Crystal & Space group & System & Functional & Remark & Result & experiment \\
\hline
CaV$_{2}$O$_{6}$ & C2/c, monoclinic & W substitutional on vanadium (W$_{\mathrm{V}}$), 1/8 substitution & r²SCAN+rVV10 & - & calculated width of the largest electronic gap close to E$_{F}$ 2.938 eV; calculated energy of the lowest unoccupied state relative to the highest occupied state 0.586 eV & - \\
FeSeO$_{3}$F & P2$_{1}$/c, monoclinic & - & PBEsol & not the ground state & calculated width of the largest electronic gap close to E$_{F}$ 0.576 eV; calculated energy of the lowest unoccupied state relative to the highest occupied state 0.576 eV & - \\
SnGe$_{2}$Te$_{3}$ & P3m1, trigonal & neutral Ge vacancy (V$_{\mathrm{Ge}}$) (site 2 of 2), cell size N$_{atoms}$ = 24 & HSE06 & - & calculated width of the largest electronic gap close to E$_{F}$ 0.606 eV; calculated energy of the lowest unoccupied state relative to the highest occupied state 0.000 eV & - \\
Sc$_{2}$InAlN$_{4}$ & Cmmm, orthorhombic & Ca substitutional on Sc (Ca$_{\mathrm{Sc}}$), 1/8 substitution & HSE06 & - & calculated width of the largest electronic gap close to E$_{F}$ 2.275 eV; calculated energy of the lowest unoccupied state relative to the highest occupied state 0.000 eV & - \\
BaBr$_{2}$ & P31m, trigonal & - & GW (G₀W₀@r²SCAN) & - & calculated width of the largest electronic gap close to E$_{F}$ 5.922 eV; calculated energy of the lowest unoccupied state relative to the highest occupied state 5.922 eV & - \\
21R-SiC & R3m, rhombohedral & - & optB88-vdW & - & calculated width of the largest electronic gap close to E$_{F}$ 2.015 eV; calculated energy of the lowest unoccupied state relative to the highest occupied state 2.015 eV & band gap 2.86 eV (21R, exciton energy gap, at 4.2 or 6 K) \\
YSc$_{2}$Al$_{3}$N$_{6}$ & P$\bar{3}$m1, trigonal & neutral Sc vacancy (V$_{\mathrm{Sc}}$), cell size N$_{atoms}$ = 48 & HSE06 & doubtful: the moment doesn't fit the electron count, so bands are partly filled on this k-mesh & calculated width of the largest electronic gap close to E$_{F}$ 0.527 eV; calculated energy of the lowest unoccupied state relative to the highest occupied state 0.000 eV; M$_{tot}$ per cell 2.5 μB; highest spin magnetic moment among all atomic sites 0.393 μB & - \\
triclinic BiTaO$_{4}$ & - & Co substitutional on Ta (Co$_{\mathrm{Ta}}$) (site 1 of 2), 1/4 substitution & B1WC & - & calculated width of the largest electronic gap close to E$_{F}$ 1.207 eV; calculated energy of the lowest unoccupied state relative to the highest occupied state 1.207 eV; M$_{tot}$ per cell 2 μB; highest spin magnetic moment among all atomic sites 0.902 μB & undoped BiTaO4 (P-1): band gap 3.06 eV (powder, UV-vis diffuse reflectance) \\
K2Y4Cu4Se9 & C2/m & - & SCAN0 & - & calculated width of the largest electronic gap close to E$_{F}$ 2.522 eV; calculated energy of the lowest unoccupied state relative to the highest occupied state 2.522 eV & - \\
cubic K3Bi & Fm-3m & neutral Cu interstitial, 32-atom cell & HSEsol & doubtful: the k-mesh, or the interpolation on it, may be too coarse & calculated width of the largest electronic gap close to E$_{F}$ 0.347 eV; M$_{tot}$ per cell 1 μB & - \\
ZrSn$_{2}$O$_{6}$ & P$\bar{3}$1m, trigonal & - & DSH & - & calculated width of the largest electronic gap close to E$_{F}$ 6.188 eV; calculated energy of the lowest unoccupied state relative to the highest occupied state 6.188 eV & - \\
Zn$_{6}$S$_{4}$SeTe & Cm, monoclinic & neutral Zn vacancy (V$_{\mathrm{Zn}}$) (site 5 of 6), cell size N$_{atoms}$ = 36 & HSE06 & doubtful: the run may have ended in a false, metastable or unconverged electronic or spin state & calculated width of the largest electronic gap close to E$_{F}$ 2.365 eV; calculated energy of the lowest unoccupied state relative to the highest occupied state 0.000 eV & - \\